DFT results

- CdPbSTe (R3m), (11-20) surface, 8.4 Å film: MACE-MPA-0 (machine-learned potential) surface formation energy 0.11 J/m²
- hexagonal Ga2TeSe (No. 186), two-dimensional crystal, 3-layer-thick film: HSE06@PBE computed band gap 1.28 eV; vs experiment: GaTe0.5Se0.5 (alloy, monoclinic, C2/m): band gap 1.8 eV (nanostructure, photoluminescence)